{"formula": "monoclinic Ag4Na2S3", "sg": "C2/m, no. 12", "xc": "PBEsol", "volume [Å³/atom]": 19.6}
{"formula": "aluminum arsenide", "expt.": "volume = 22.67 Å³/atom (diffraction)", "xc": "RPBE+D3", "volume [Å³/atom]": 23.2}
{"formula": "delta-titanium hydride", "case": "(110)-oriented surface, film thickness 10.9 Å", "xc": "PBEsol", "density of states within about 0.2 eV of the Fermi level [states/eV per atom]": 0.542}
{"formula": "tetragonal GaIn2As3", "sg": "I-4m2, no. 119", "case": "phosphorus replacing arsenic (next to 2 Ga and 2 In), site fraction 1/15", "xc": "PBEsol", "calculated gap between filled and empty levels [eV]": 0.026}
{"formula": "InGaAlN3", "sg": "Cm", "case": "(010) surface, 9.7 Å film", "xc": "PBE+D3(BJ)", "ionization potential [eV]": 5.43}
{"formula": "GaAlAs2", "sg": "P1", "case": "Si substituting for Ga (site 1 of 3), 1 in 6", "xc": "PET-OMat-S (machine-learned potential)", "substitution energy [eV]": 1.09}
{"formula": "GdSb", "sg": "Fm-3m", "xc": "LDA", "remark": "doubtful", "density of states within about 0.2 eV of the Fermi level [states/eV per atom]": 0.182, "spin polarisation near the Fermi level [%]": -2.07}
{"formula": "MgV2O6", "sg": "C2/m", "case": "(110) surface, 13.0 Å film", "xc": "PBE", "calculated band gap [eV]": 2.19}
{"formula": "tetragonal lead(II) fluoride", "sg": "P4_12_12, no. 92", "case": "(001)-oriented surface, film thickness 12.1 Å", "expt.": "bulk PbF2 (Fm-3m): band gap = 5.84 eV (298 K, reflectance)", "xc": "HSE06@PBE", "calculated smallest direct gap [eV]": 5.619}
{"formula": "tetragonal Hg4CdSe5", "sg": "I-4m2, no. 119", "case": "(100)-oriented surface, film thickness 8.9 Å", "xc": "PBE", "mean distance to the nearest neighbour [Å]": 2.629, "distance between the film's outermost nuclei [Å]": 7.125, "shortest distance between two atoms [Å]": 2.620}
{"formula": "WSTe", "sg": "R3m", "case": "sheet, 1 layer", "xc": "r2SCAN+D3(BJ)-ATM", "remark": "doubtful", "electron affinity [eV]": 4.55}
{"formula": "monoclinic AlGa2As3", "sg": "Cm, no. 8", "xc": "PBEsol", "density [g/cm³]": 4.753, "mean distance to the nearest neighbour [Å]": 2.453, "lattice constant a [Å]": 17.44, "lattice constant b [Å]": 4.014, "lattice constant c [Å]": 8.026, "β of the conventional cell [°]": 103.3}
{"formula": "NiMo", "case": "(101) film, ~11 Å thick ({111} of the parent cubic lattice), outermost Ni replaced by Ag", "xc": "PBEsol", "work function [eV]": 5.18}
{"formula": "HfTaV4", "sg": "F-43m", "case": "Ti substituting for Ta, 1 in 4", "xc": "PBE", "lattice constant a [Å]": 7.219, "mean distance from the doped site to its 16 nearest neighbours [Å]": 3.031, "change in volume per atom [%]": -0.034}
{"formula": "TiTaSi4", "sg": "F222", "case": "V substituting for Ti, 1 in 6", "xc": "PBE", "lattice constant a [Å]": 4.795, "lattice constant b [Å]": 8.326, "lattice constant c [Å]": 8.616, "mean distance from the doped site to its 14 nearest neighbours [Å]": 2.833, "change in volume per atom [%]": -0.683}
{"formula": "dhcp cobalt", "case": "(10-10)-oriented surface, film thickness 6.5 Å", "expt.": "Co (phase not stated): work function = 5 eV (clean surface in vacuum)", "xc": "r2SCAN", "work function [eV]": 4.88}
{"formula": "monoclinic MoWSi4", "sg": "C2/m, no. 12", "case": "neutral silicon vacancy defect (next to 3 Mo, 5 Si and 2 W), calculated in a cell of 36 atoms", "xc": "PBEsol", "density of states within about 0.4 eV of the Fermi level [states/eV per atom]": 0.301}
{"formula": "monoclinic Zn3CoO4", "sg": "Pm, no. 6", "xc": "r2SCAN", "largest spin moment on one atom [μB]": 2.367}
{"formula": "monoclinic ZnMg2", "sg": "C2/c, no. 15", "case": "(001)-oriented surface, film thickness 12.4 Å", "xc": "PBE", "mean distance to the nearest neighbour [Å]": 2.927, "distance between the film's outermost nuclei [Å]": 10.19, "shortest distance between two atoms [Å]": 2.913}
{"formula": "trigonal TiHf2Si3C6", "sg": "P31m, no. 157", "xc": "PBE", "formation energy [eV/atom]": -0.11}
{"formula": "rutile SnO2", "sg": "P42/mnm", "case": "neutral O interstitial, 24-atom cell", "xc": "PBE", "largest shift of a host atom [Å]": 0.730}
{"formula": "orthorhombic Al2InPAs2", "sg": "Imm2, no. 44", "case": "(100)-oriented surface, film thickness 8.2 Å", "xc": "AM05", "ionization potential [eV]": 5.24}
{"formula": "wurtzite gallium antimonide", "sg": "P6_3mc, no. 186", "case": "(11-20)-oriented surface, film thickness 8.5 Å", "expt.": "GaSb (P63mc): band gap = 0.84 eV (nanostructure, monochromated valence EELS onset)", "xc": "LDA", "calculated smallest direct gap [eV]": 1.260}
{"formula": "rhombohedral Al5N2P2As", "sg": "R3m, no. 160", "case": "(11-20)-oriented surface, film thickness 7.1 Å", "xc": "PBEsol", "mean distance to the nearest neighbour [Å]": 2.101, "distance between the film's outermost nuclei [Å]": 6.836, "shortest distance between two atoms [Å]": 1.811}